DFT results

DFT-PBEsol gives InGa3AlAs5 in R3m a formation energy per atom of -0.30 eV atom⁻¹.
DFT-PBEsol predicts that TaAgCu₂ in P4/mmm, no. 123 has a formation energy per atom of 0.12 eV atom⁻¹.
DFT-PBEsol gives LuInSb₂O₈ in Cm, no. 8 a formation energy per atom of -1.87 eV atom⁻¹.
SevenNet-0 (machine-learned potential) predicts that Rb₂LiIrO₆ in Fm3̄m, no. 225 has a formation energy per atom of -0.98 eV atom⁻¹.
RPA@r2SCAN predicts that CdNbNi₂ in P4/mmm, no. 123 has a formation energy per atom of -0.07 eV atom⁻¹.
DFT-PBEsol predicts that MgHg3SeTe3 in Cm has a formation energy per atom of -0.31 eV atom⁻¹.
MACE-MPA-0+D3(BJ) (machine-learned potential) predicts that SrCa2TeO6 in R-3 has a formation energy per atom of -2.60 eV atom⁻¹.
DFT-r2SCAN predicts that HfNbNi in Ima2, no. 46 has a formation energy per atom of -0.25 eV atom⁻¹.
MACE-MPA-0 (machine-learned potential) predicts that La₅YAu₄Cd₂ in I4mm, no. 107 has a formation energy per atom of -0.64 eV atom⁻¹.
DFT (LDA) gives 3R-molybdenum disulfide in R3m, no. 160 a formation energy per atom of -1.11 eV atom⁻¹. Measurements on MoS2 (P63/mmc) find a formation enthalpy of -275.7 kJ/mol (298 K).
MS1 gives LaAlSb2S6 in R3m (remark: doubtful: it includes the strain energy of another functional's geometry) a formation energy per atom of -0.79 eV atom⁻¹.
DFT-HSE06 predicts that LaNi2Mg in R-3m has a formation energy per atom of -0.24 eV atom⁻¹.
r2SCAN-L gives Sn₅Ge₄Si in R3m, no. 160 a formation energy per atom of 0.12 eV atom⁻¹.
r2SCAN+SOC predicts that LiTi₂C in R3m, no. 160 has a formation energy per atom of -0.44 eV atom⁻¹.
rVV10 predicts that InAlTe3 in C2/m has a formation energy per atom of -0.28 eV atom⁻¹.
DFT-r2SCAN predicts that MgAuCu2 in I-4m2 has a formation energy per atom of -0.21 eV atom⁻¹.
DFT-r2SCAN gives RbNaZn2As2 in P-3m1 a formation energy per atom of -0.56 eV atom⁻¹.
TM predicts that ZrTiHfN3 in Imm2 has a formation energy per atom of -1.84 eV atom⁻¹.
DFT-PBEsol predicts that Au8Sn in I4/mmm has a formation energy per atom of -0.02 eV atom⁻¹.
DFT-PBEsol predicts that KNaZnO₂ in C2/c, no. 15 has a formation energy per atom of -1.38 eV atom⁻¹.
DFT-PBEsol predicts that BaSrHf₂O₆ in R3, no. 146 has a formation energy per atom of -3.33 eV atom⁻¹.
optB88-vdW predicts that Ba₂PbF₆ in Immm, no. 71 has a formation energy per atom of -3.81 eV atom⁻¹.
DFT-r2SCAN predicts that Rh₂Cu₃ in R3̄m, no. 166 has a formation energy per atom of 0.21 eV atom⁻¹.
PET-OMat-S (machine-learned potential) predicts that Ta2NbRuN4 in Pmm2 has a formation energy per atom of -0.70 eV atom⁻¹.
PET-OMAD-S (machine-learned potential) predicts that VPt in P4/mmm has a formation energy per atom of -0.58 eV atom⁻¹.
r2SCAN+rVV10 predicts that cubic zirconium trialuminide has a formation energy per atom of -0.51 eV atom⁻¹. As measured, ZrAl3 (D023 tetragonal (tI16), I4/mmm) has a formation enthalpy of -206.4 kJ/mol (298 K, solution calorimetry in liquid Al).
DFT (LDA) predicts that LaAu₂Al in R3̄m, no. 166 has a formation energy per atom of -0.74 eV atom⁻¹.
MACE-MPA-0+D3(BJ) (machine-learned potential) predicts that BaLa₂TiO₆ in R3, no. 146 has a formation energy per atom of -3.35 eV atom⁻¹.
DFT-PBEsol predicts that KLiSO4 in F-43m has a formation energy per atom of -1.95 eV atom⁻¹.
MS-B86bl predicts that Sn2Ge5Si in R3m (remark: doubtful: it includes the strain energy of another functional's geometry) has a formation energy per atom of 0.12 eV atom⁻¹.
DFT-PBEsol gives Hf3MoRu2 in P4/mmm a formation energy per atom of -0.50 eV atom⁻¹.
DFT-PBEsol gives MnPtCl₆ in R3̄, no. 148 a formation energy per atom of -0.70 eV atom⁻¹.